Calculated properties

1. triclinic MnGa₂S₂Se₂ (No. 1): LDA+U largest local magnetic moment (spin contribution) 4.498 μ_B
2. Ag2MnSiSSe3 (Cm): PBEsol+SOC largest local magnetic moment (spin contribution) 4.164 μ_B, largest absolute orbital contribution to an atom's magnetic moment 0.007 μ_B
3. monoclinic ordered TiI₂.₅Br₀.₅ (No. 8): rVV10 largest local magnetic moment (spin contribution) 0.889 μ_B
4. trigonal CsRbMgCrH₆ (No. 156), ferromagnetic (101̄0) planes stacked antiferromagnetically: r2SCAN+rVV10 largest local magnetic moment (spin contribution) 1.579 μ_B, total energy with respect to the ferromagnetically initialized calculation 0.13 meV per Cr atom
5. tetragonal V₄FeTe₄ (No. 87): r2SCAN largest local magnetic moment (spin contribution) 2.309 μ_B
6. trigonal Zr₂VS₂Se₄ (No. 156): HSE06+D3(BJ) largest local magnetic moment (spin contribution) 1.349 μ_B
7. orthorhombic CrSiO₃ (No. 51), magnetic ordering: UUD: PBEsol+SOC largest local magnetic moment (spin contribution) 3.537 μ_B, largest absolute orbital contribution to an atom's magnetic moment 0.014 μ_B, relative energy (ferromagnetic start = 0) -83.62 meV per Cr atom
8. hexagonal Mo₃InO₉ (No. 183): HSE06 largest local magnetic moment (spin contribution) 0.358 μ_B
9. rhombohedral NaTbO₂ (No. 166): SCAN0 largest local magnetic moment (spin contribution) 5.900 μ_B
10. β-oxygen (O), +2% isotropic strain within the (0001) plane: r2SCAN largest local magnetic moment (spin contribution) 0.653 μ_B
11. MgVO3 (Cmcm): PBEsol+SOC largest local magnetic moment (spin contribution) 0.993 μ_B, largest absolute orbital contribution to an atom's magnetic moment 0.024 μ_B
12. triclinic Zn₂CrS₄ (No. 1): rev-vdW-DF2 (remark: not the ground state) largest local magnetic moment (spin contribution) 1.097 μ_B, energy relative to the I4̄2m ordering 45.89 meV/atom
13. Mn3Cu3Se8 (R-3m), spins up-up-down: TASK largest local magnetic moment (spin contribution) 3.679 μ_B
14. Mn4Ir3PtSn4 (P-43m), spins up-up-down-down: HSE06 largest local magnetic moment (spin contribution) 4.179 μ_B
15. monoclinic CmS₂ (No. 11): PBEsol+SOC largest local magnetic moment (spin contribution) 6.349 μ_B, largest absolute orbital contribution to an atom's magnetic moment 0.091 μ_B
16. Cr4ZrSe8 (P-3m1), spins alternating (10-10) planes: HSE06 largest local magnetic moment (spin contribution) 3.007 μ_B
17. monoclinic ZrV₂O₆ (No. 8), ↑↑ spin arrangement: r2SCAN largest local magnetic moment (spin contribution) 1.114 μ_B
18. rhombohedral MnPb₃O₈ (No. 166): r2SCAN+rVV10 largest local magnetic moment (spin contribution) 2.977 μ_B, 50th-percentile optical transition energy 4.221 eV
19. orthorhombic U₃O₈ (uranium(V,VI) oxide) (No. 65), initialized in the C222 phase: HSE12s largest local magnetic moment (spin contribution) 0.850 μ_B
20. trigonal V₂MoSe₄Te₂ (No. 156): rVV10 largest local magnetic moment (spin contribution) 0.974 μ_B
21. tetragonal ErAgTe₂ (No. 113), at 2 gigapascals: r2SCAN largest local magnetic moment (spin contribution) 2.903 μ_B
22. eriochalcite (H₄CuO₂Cl₂), at 7.5 gigapascals: r2SCAN+SOC largest local magnetic moment (spin contribution) 0.661 μ_B, largest absolute orbital contribution to an atom's magnetic moment 0.062 μ_B
23. layered LiCrO2 (R-3m), -0.8% uniaxial strain along [0001]: PBEsol (remark: not the ground state) largest local magnetic moment (spin contribution) 2.805 μ_B, strain energy per atom 0.423 meV/atom, uniaxial stress (tension positive) -1.500 GPa; vs experiment: unstrained LiCrO2 (R-3m): ordered moment = 2.68 μB (for Cr, give or take 0.13)
24. orthorhombic Cs₂CuMnI₅Cl (No. 42), ↑↑ spin arrangement: BEEF-vdW largest local magnetic moment (spin contribution) 3.957 μ_B